- CaMgPH (P4/nmm): TPSSh computed electronic band gap 1.7 eV
- Sc2AlIn (Fm-3m), cell parameters taken from Sc2ZnIn: HISS computed electronic band gap 0.0 eV
- KMg4SbBi2 (P4/mmm), +2.4% uniaxial strain along [001], other dimensions held: LDA (VWN) computed electronic band gap 0.6 eV
- ilmenite-type ZnGeO3 (R-3), +2.4% biaxial strain in the (0001) plane, other dimensions held: LDA+U computed electronic band gap 2.1 eV
- SnGeSi4 (P3m1), at 2 GPa: PBE0-1/3 computed electronic band gap 1.7 eV
- B6Sb5P (P31m), +4.5% [11-20]/[0001] shear strain: HSE06 computed electronic band gap 1.3 eV
- Ba3O2Se (P-3m1): B1WC computed electronic band gap 2.4 eV
- RaSrBr4 (R-3m): M08-SO computed electronic band gap 6.3 eV
- SiBiSe3 (R-3): HSE12 computed electronic band gap 1.5 eV
- Rh2NiInB (P4/mmm): PBEsol computed electronic band gap 0.0 eV
- Sr2Sc2Si2PN5 (P1): DSH computed electronic band gap 3.7 eV
- Zn2InPN4 (I-4): r2SCAN+rVV10 computed electronic band gap 1.8 eV
- CaPbCdO2Cl2 (Cm): r2SCAN computed electronic band gap 3.4 eV
- CsIBr2 (P6_3/mmc): HSE06 computed electronic band gap 3.2 eV
- In2GaAsSb2 (P-4m2): PBEsol computed electronic band gap 0.0 eV
- CaMg2PAs (P3m1): DD-r2SCANH computed electronic band gap 2.3 eV
- CsRbMg3SiAs4 (P2): DD-r2SCANH computed electronic band gap 2.2 eV
- Cs4SiGeS6 (Cm): LDA computed electronic band gap 2.4 eV
- Ga2S2Se (I41md): LC-ωPBE computed electronic band gap 8.6 eV
- In4BiSb3 (P-43m): CAM-B3LYP computed electronic band gap 1.7 eV
- Sn2SSe (I4_1/amd): WC computed electronic band gap 0.0 eV
- MgZnS2 (R3m): LDA computed electronic band gap 2.4 eV
- MgCd5S6 (R3), on the lattice of MgCd5Se6: HSE06 computed electronic band gap 2.1 eV
- SrFe2S4 (I4/m): evGW0@r2SCAN computed electronic band gap 3.4 eV
- Mg2GeO4 (Fd-3m), -1% biaxial strain in the (001) plane: DD-r2SCANH computed electronic band gap 7.2 eV [expt.: Mg2GeO4 (spinel, Fd-3m): optical gap = 5.1 eV (film, spectroscopic ellipsometry)]
- Cs5AgCl4 (I4/mmm), on the lattice of Cs5AgBr4: DSH computed electronic band gap 2.9 eV
- Pb2TiNbO6 (P4/mmm), (001) in-plane biaxial strain of -1%: SCAN+rVV10 computed electronic band gap 0.0 eV
- Sb4O2S2TeSe (Cm): TM computed electronic band gap 0.8 eV
- Li2HfP2 (P-3m1): BEEF-vdW computed electronic band gap 0.0 eV
- TaTe2 (P63/mmc), on the lattice of VTe2: LDA computed electronic band gap 0.0 eV [expt.: unstrained TaTe2 (C2/m): band gap = 0 eV (metallic, no gap)]
- Al3P2As (P-4m2), under 3 GPa pressure: HSE06 computed electronic band gap 2.1 eV
- Rb2H2S (C2/c), cell parameters taken from K2H2S: HSE06 computed electronic band gap 4.5 eV